Computed values

perovskite CaZrS3 (Pnma)
functional: r2SCAN+rVV10
largest principal value of the r2SCAN BTE lattice thermal conductivity tensor at room temperature: 2.40 W/mK

monoclinic Pb2O3 (P2_1/c)
functional: r2SCAN
largest principal value of the r2SCAN BTE lattice thermal conductivity tensor at room temperature: 2.16 W/mK

Cu2Ga2Te3S (C2)
functional: r2SCAN
largest principal value of the r2SCAN BTE lattice thermal conductivity tensor at room temperature: 7.52 W/mK

rhombohedral InAsO3 (R3m)
functional: r2SCAN
largest principal value of the r2SCAN BTE lattice thermal conductivity tensor at room temperature: 7.25 W/mK

orthorhombic Mg2Cd3Se5 (Cmc2_1), temperature: 300
functional: r2SCAN
largest principal value of the r2SCAN BTE lattice thermal conductivity tensor at room temperature: 4.49 W/mK
Tr(κL)/3 of the isotopically pure material at room temperature (BTE, r2SCAN functional): 3.77 W/mK
four-phonon scattering fraction for heat-carrying modes at room temperature from the Boltzmann transport equation with r2SCAN: 16.1 %
κ-weighted median phonon MFP (r2SCAN, BTE, 300 K): 155.3 nm
lattice thermal conductivity κa at room temperature from r2SCAN BTE calculations: 3.20 W/mK
κ_lat,b (300 K, BTE, r2SCAN): 3.42 W/mK

tetragonal Sr4OF6 (P4_2/nmc)
functional: r2SCAN
largest principal value of the r2SCAN BTE lattice thermal conductivity tensor at room temperature: 5.30 W/mK

ZnSO3 (Pnma)
functional: r2SCAN
largest principal value of the r2SCAN BTE lattice thermal conductivity tensor at room temperature: 1.95 W/mK

orthorhombic MgZn2Se3 (Cmc2_1), temperature: 300
functional: r2SCAN+rVV10
largest principal value of the r2SCAN BTE lattice thermal conductivity tensor at room temperature: 12.98 W/mK
Tr(κL)/3 of the isotopically pure material at room temperature (BTE, r2SCAN functional): 12.26 W/mK
four-phonon scattering fraction for heat-carrying modes at room temperature from the Boltzmann transport equation with r2SCAN: 15.7 %
κ-weighted median phonon MFP (r2SCAN, BTE, 300 K): 163.8 nm
lattice thermal conductivity κa at room temperature from r2SCAN BTE calculations: 10.89 W/mK
κ_lat,b (300 K, BTE, r2SCAN): 11.53 W/mK
measured: MgZn2Se3 (alloy, P63mc): thermal conductivity = 2.287 W/(m K) (295 K, photopyroelectric calorimetry)